{"compound": "AgAl", "space_group": "P-6m2", "system": "+0.8% biaxial strain in the (0001) plane", "method": "WC", "calculated band gap Eg [eV]": 0.00}
{"compound": "Mg4PdZn", "space_group": "C2/m", "system": "+1% uniaxial strain along [010], other dimensions held", "method": "LDA", "calculated band gap Eg [eV]": 0.00}
{"compound": "ordered InOCl0.5Br0.5", "space_group": "Pmm2", "system": "+0.75% shear strain between [100] and [001]", "method": "PBE0@PBE", "calculated band gap Eg [eV]": 3.88}
{"compound": "Na4IrO4", "space_group": "I4/m", "method": "LDA", "calculated band gap Eg [eV]": 0.19}
{"compound": "SrCa2F6", "space_group": "I4/mmm", "system": "+3% uniaxial strain along [100], other dimensions held", "method": "HSE06@PBE", "calculated band gap Eg [eV]": 9.06}
{"compound": "wurtzite CdTe", "space_group": "P6_3mc", "system": "at 2 GPa", "method": "PBE0", "calculated band gap Eg [eV]": 2.17, "experimental value": "CdTe (P63mc): band gap = 1.47 eV (film, UV-Vis absorption)"}
{"compound": "La2YScO6", "space_group": "Amm2", "system": "at 15 GPa", "method": "GW (G0W0 from PBE)", "calculated band gap Eg [eV]": 4.98}
{"compound": "HfZrO4", "space_group": "P21", "method": "HSE06@PBE", "calculated band gap Eg [eV]": 5.65}
{"compound": "rock salt AgCl", "space_group": "Fm-3m", "system": "+0.8% uniaxial strain along [001]", "method": "GW (G0W0 from PBE)", "calculated band gap Eg [eV]": 2.36, "experimental value": "unstrained AgCl (Fm-3m): band gap = 3.0 eV"}
{"compound": "Cu3V2Sb4", "space_group": "P63/mmc", "system": "-0.75% uniaxial strain along [1-100]", "method": "PBEsol", "calculated band gap Eg [eV]": 0.00}
{"compound": "Ga7AlP8", "space_group": "P3m1", "method": "PBE", "calculated band gap Eg [eV]": 1.29}
{"compound": "demicheleite-(Cl) (BiSCl)", "space_group": "Pnma", "system": "-4.5% uniaxial strain along [010], other dimensions held", "method": "LDA", "calculated band gap Eg [eV]": 1.74, "experimental value": "unstrained BiSCl (Pnma): band gap = 1.9 eV (powder)"}
{"compound": "Ge2Sc2Te5", "space_group": "P-3m1", "system": "+2.4% biaxial strain in the (0001) plane", "method": "PBE", "calculated band gap Eg [eV]": 0.75}
{"compound": "Ni", "space_group": "Im-3m", "system": "at 5 GPa", "method": "r2SCAN", "calculated band gap Eg [eV]": 0.00, "experimental value": "Ni (Fm-3m) at ambient pressure: band gap = 0 eV (a metal, no gap)"}
{"compound": "Ge3Si3N8", "space_group": "Imm2", "system": "+2.25% uniaxial strain along [100], other dimensions held", "method": "GLLB-SC", "calculated band gap Eg [eV]": 3.56}
{"compound": "rock salt SrTe", "method": "GW (G0W0 from PBE)", "calculated band gap Eg [eV]": 2.78, "experimental value": "smallest direct gap = 3.6 eV (optical spectroscopy)"}